{"formula": "Heusler GaVCo2", "xc": "r²SCAN", "magnetisation [T]": 0.50, "spin polarisation at Fermi level [%]": 100, "measured": "saturation moment per atom 0.48 μB"}
{"formula": "scandium magnesium carbide (Sc3MgC)", "sg": "P6_3/mmc, No. 194", "xc": "r²SCAN", "magnetisation [T]": 0.12, "spin polarisation at Fermi level [%]": -60}
{"formula": "CuSO4·3H2O", "sg": "Cc", "xc": "r2SCAN+rVV10", "magnetisation [T]": 0.090}
{"formula": "copper mercury zinc fluoride (CuHgZnF6)", "sg": "C2/c, No. 15", "xc": "r2SCAN+U", "magnetisation [T]": 0.097}